DFT results

ordered InTe0.75S0.25 (space group Cmmm, orthorhombic), -0.8% biaxial strain in the (001) plane by PET-MAD-S 1.6 (machine-learned potential) -> energy relative to the unstrained cell 0.692 meV/atom, mean in-plane stress, positive in tension -0.433 GPa
C54 titanium disilicide, +2.4% biaxial strain in the (001) plane by PET-OMAD-S (machine-learned potential) -> volume 14.3 Å³ per atom; vs experiment: unstrained TiSi2 (Fddd): volume 14.14 Å³/atom (diffraction)
SnHfSi2O8 (space group P3, trigonal), at 4 GPa by PBEsol -> volume 18.0 Å³ per atom
WMoS2Se2 (space group P-6m2), -0.5% biaxial strain in the (0001) plane by PBE+D3(BJ) -> computed band gap 0.68 eV; vs experiment: WMoS2Se2 (alloy, P63/mmc): optical gap 1.74 eV (nanostructure, UV-Vis absorbance)
A-type gadolinia by RPBE -> magnetic moment 2.80 μB per atom
TiSiC2 (space group R3m, rhombohedral), +1% uniaxial strain along [0001] by PBE (remark: without LO-TO splitting) -> highest zone-center phonon 727 cm⁻¹
AlGaInSb3 (space group P3m1, trigonal) by PBE -> formation energy -0.14 eV per atom
Ba2GeTe3 (space group P-3m1, trigonal), on the lattice of Pb2GeTe3 by PBEsol -> mean distance to the nearest neighbour 3.115 Å, mean distance from the Ba site to its 6 nearest neighbours 3.251 Å
AlGa3Zn2O8 (space group R-3m, rhombohedral) by PBEsol+U -> hole mass (harmonic mean over directions) 2.101 m_e
α-diplatinum silicide, +0.5% uniaxial strain along [001] by PBE -> volume 15.8 Å³ per atom; vs experiment: unstrained Pt2Si (I4/mmm): volume 15.49 Å³/atom (diffraction)
Fe3Ni (space group Pm-3m), on the lattice of Fe3Pt by RPBE -> magnetic moment 2.22 μB per atom
ZrTa2Nb2N5 (space group R-3m) by PBEsol -> lattice constant a 3.124 Å, lattice constant c 38.09 Å, density 10.97 g/cm³, mean distance to the nearest neighbour 2.192 Å
Zr2GaAgO6 (space group P4/mmm, tetragonal) by MACE-MPA-0 (machine-learned potential) -> formation energy -2.05 eV per atom
PbZrO3 (space group Amm2) by PET-OMat-S (machine-learned potential) -> volume 15.0 Å³ per atom; vs experiment: volume 14.36 Å³/atom (diffraction)
ordered Ge0.0625Si0.9375 (space group Amm2, orthorhombic), -2.4% biaxial strain in the (010) plane, other dimensions held by PBE -> computed smallest direct gap 0.243 eV
ordered In0.5Al0.5P (space group P3m1, trigonal) by HSE06 -> computed smallest direct gap 2.300 eV; vs experiment: In0.5Al0.5P (zincblende random alloy, F-43m): smallest direct gap 2.6 eV (film, low-temperature optical absorption)